trigonal ZnBe$_5$N$_4$ in No. 156, compare: mixture by RPBE => volume in RPBE 7.78 Å³ per atom, formation energy in RPBE -0.673 eV per atom
orthorhombic Ho$_2$NiPt$_7$ in No. 25 by r2SCAN meta-GGA (remark: 4f moments left out) => net moment 0.16 μB per atom
NpMgGe in P4/nmm by DFT (PBE) => largest atomic moment 3.93 μB, magnetisation 0.87 T, size of the spin polarisation at Fermi level 93 %, lead of parallel spins over the best other order 92 meV per magnetic atom
orthorhombic LiSiON in No. 31 by r2SCAN meta-GGA => computed band gap 6.01 eV
triclinic MnAs$_2$O$_5$ in No. 1 by TASK => computed excess of the least direct gap over the band gap in TASK 0.03 eV
hexagonal EuAlSi in No. 194 by r2SCAN meta-GGA => net moment 0.00 μB per atom
tetragonal FeSb$_2$ in No. 140 by r2SCAN meta-GGA => volume 20.5 Å³ per atom [measured: FeSb2 (Pnnm): volume 20.94 Å³/atom (diffraction)]
tetragonal Ba$_3$Ti$_2$O$_6$ in No. 139 by r2SCAN meta-GGA => volume 15.7 Å³ per atom
Na2NiPdF6 in R3, element: Pd by r²SCAN+U+V => mean U by linear response in r2SCAN 4.34 eV, mean V to the ligands by linear response in r2SCAN 1.21 eV
montroydite (HgO) in No. 62 by r2SCAN meta-GGA => shear modulus 14 GPa, Young's modulus 37 GPa
tetragonal Li$_2$BaSnS$_4$ in No. 121 by HSE06 hybrid DFT => computed least direct gap 3.59 eV [measured: band gap 3.07 eV (tetragonal)]
monoclinic NaB$_2$F$_7$ in No. 5 by DFT (PBE) => net moment 0.00 μB per atom
orthorhombic V$_3$MoIr$_2$B$_4$ in No. 25 by r2SCAN meta-GGA => net moment 0.00 μB per atom
monoclinic CaGeO$_2$(OH)$_2$ in No. 14 by DFT (PBE) => energy of formation -1.71 eV per atom
Lu2WO6 in C2/c by HSE06 hybrid DFT => computed least direct gap 3.80 eV, density 9.36 g/cm³, energy above competing phases 30 meV/atom
Cs3PtI in R-3 by DFT (PBE) => net moment 0.00 μB per atom
LiInS2 in Pna21 by a fit to the RPA's screening (on r²SCAN's bands) => inverse range of the screening 1.19 Å⁻¹
cubic ZnMn$_2$Se$_4$ in No. 227, double counting: fixed, kelvin: 600 by PBEsol+DMFT at 600 K with a fixed double counting => magnetic ions' share of the states at the poorer edge of the gap by DMFT, taken as 0 if there is no gap or a wide band sets it 0.0 %
orthorhombic BeCO$_3$ in No. 28 by DFT (PBE) => volume 10.6 Å³ per atom
tetragonal CaZnH$_4$ in No. 121 by r2SCAN meta-GGA => computed least direct gap 4.32 eV
monoclinic K$_2$Co(HPO$_3$)$_2$·2H$_2$O in No. 12 by r2SCAN meta-GGA => volume 11.6 Å³ per atom [measured: volume 11.56 Å³/atom (295 K, diffraction)]
rhombohedral K$_2$ClF in No. 166 by r²SCAN+rVV10 => computed least direct gap 5.61 eV
orthorhombic Tl$_2$Se$_3$ in No. 36, no spin by r²SCAN+rVV10 => computed band gap 0.21 eV
orthorhombic RbTaB$_2$O$_6$ in No. 31 by DFT (PBE) => computed least direct gap 3.79 eV